Calculated properties

DFT (r2SCAN) run on AlLi6Sb3 (space group P2_1/m, No. 11), 121Sb nuclear gamma resonance (NGR) spectrum finished: ⟨δ⟩ relative to InSb = 1.30 mm/s
r²SCAN+U run on Na3CoAsO7C (space group P2_1, No. 4) finished: conduction-band effective mass 8° off the bc-plane normal = 37 m₀
r²SCAN+rVV10 shifted to the HSE06 gap run on LiTl3Te2Se6 (space group C2/m) finished: principal refractive index at 589 nm (axis inclined 18° to c) = 4.43, refractive index n along [010] at λ = 589 nm = 4.83, n(589 nm) at 35° from the a axis = 5.22
r²SCAN+rVV10 run on Tl3Tm2YS6 (space group C2/m) finished: electron DOS effective mass = 1.9 m₀, CB effective density of states at 300 K = 6.7e+19 cm⁻³, splitting between the lowest and second-lowest conduction bands = 0.28 eV, effective mass of holes = 0.36 m₀, valence-band density-of-states effective mass = 0.42 m₀, Nv at 300 K = 6.7e+18 cm⁻³
DFT (r2SCAN) run on In3Pt2PdLa3 (space group P-62m, No. 189) finished: platinum 5d occupation number per atom = 8.9, band center ε_5d − EF of occupied Pt states = -3.25 eV, indium 5s occupation number per atom = 1.2, band center ε_5s − EF of occupied In states = -5.55 eV, indium 5p occupation number per atom = 2.0, band center ε_5p − EF of occupied In states = -2.26 eV
DFT (r2SCAN) run on Y3As2S (space group P-3m1, No. 164) finished: mean interband ε″ (800–2500 nm) = 0.27
DFT (r2SCAN) run on Ni4Mn (space group I4/m, No. 87) finished: shear modulus G = 90.3 GPa, Young's modulus (Y) = 234 GPa, negative ratio of transverse to axial strain = 0.29, crystallographic density Dx = 8.66 g/cm^3, modulus of hydrostatic compression = 188 GPa, AU = 1.1 [expt.: Ni4Mn (alloy, Fm-3m): Young's modulus = 191 GPa (nanoindentation)]
r²SCAN+U run on KNiSO4F (space group Pna2_1, No. 33) finished: me* = 2.90 m₀
r²SCAN+U shifted to the HSE06 gap run on CoMg14SrO16 (space group Pmmm, No. 47) finished: long-wavelength index of refraction = 1.73, ion-clamped dielectric constant = 3.00, refractive index at 589 nm = 1.75, static electronic birefringence = 0.021, birefringence (λ = 589 nm) = 0.023, V-number = 57
r²SCAN+rVV10 run on Bi3La10Sb3 (space group P-62m, No. 189) finished: 5d-projected local density of states at the Fermi level per eV per lanthanum atom = 0.86, 4f-projected local density of states at the Fermi level per eV per lanthanum atom = 0.075, 6s-projected local density of states at the Fermi level per eV per bismuth atom = 0.006, 6p-projected local density of states at the Fermi level per eV per bismuth atom = 0.076, 5s-projected local density of states at the Fermi level per eV per antimony atom = 0.005, 5p-projected local density of states at the Fermi level per eV per antimony atom = 0.065
DFT (r2SCAN) run on CuRh2Y2Si3 (space group Amm2, No. 38) (remark: metallic, and in good metals electrons carry most of the heat) finished: electron thermal conductivity ke at 300 K (WF law) = 30 W/mK, bulk/shear modulus ratio = 1.62, longitudinal sound velocity = 6.31 km/s, transverse elastic wave velocity vt = 3.67 km/s, average elastic wave velocity vm = 4.07 km/s, ΘD = 471 K, minimal lattice thermal conductivity (k_min) = 1.1 W/mK
DFT (r2SCAN) run on CuCdPdO4 (space group Imma) finished: me* = 0.46 m₀
DFT (r2SCAN) run on Zn4Zr3Se (space group I4/mcm, No. 140) finished: volume-specific absorption cross-section σ_abs/V of a small sphere in H₂O (400–700 nm) = 16 μm²/μm³, volume-specific absorption cross-section σ_abs/V of a small sphere in H₂O (700–1350 nm) = 4.5 μm²/μm³
DFT (r2SCAN) run on Ca6N3ICl2 (space group P-3m1) finished: iodine electric field gradient (Vzz) = 27.9 ×10²¹ V/m², asymmetry parameter η of the I EFG tensor = 0.00, absolute value of eQV_zz/h at the iodine nucleus = 464 MHz, position of the highest-frequency peak in the iodine NQR spectrum = 139 MHz, chlorine electric field gradient (Vzz) = 2.11 ×10²¹ V/m², asymmetry parameter η of the Cl EFG tensor = 0.00
r²SCAN+rVV10 run on In2Ca5As6 (space group Pbam, No. 55) finished: shear modulus G = 34.3 GPa, Young's modulus (Y) = 84.8 GPa, negative ratio of transverse to axial strain = 0.23, crystallographic density Dx = 4.49 g/cm^3, modulus of hydrostatic compression = 53.1 GPa, AU = 0.17
DFT (r2SCAN) run on Zn4Cu3Ni (space group P4/mmm, No. 123) finished: stiffness matrix element C11 = 200 GPa, stiffness matrix element C12 = 85.7 GPa, stiffness matrix element C13 = 137 GPa, stiffness matrix element C33 = 149 GPa, stiffness matrix element C44 = 97.6 GPa, stiffness matrix element C66 = 49.0 GPa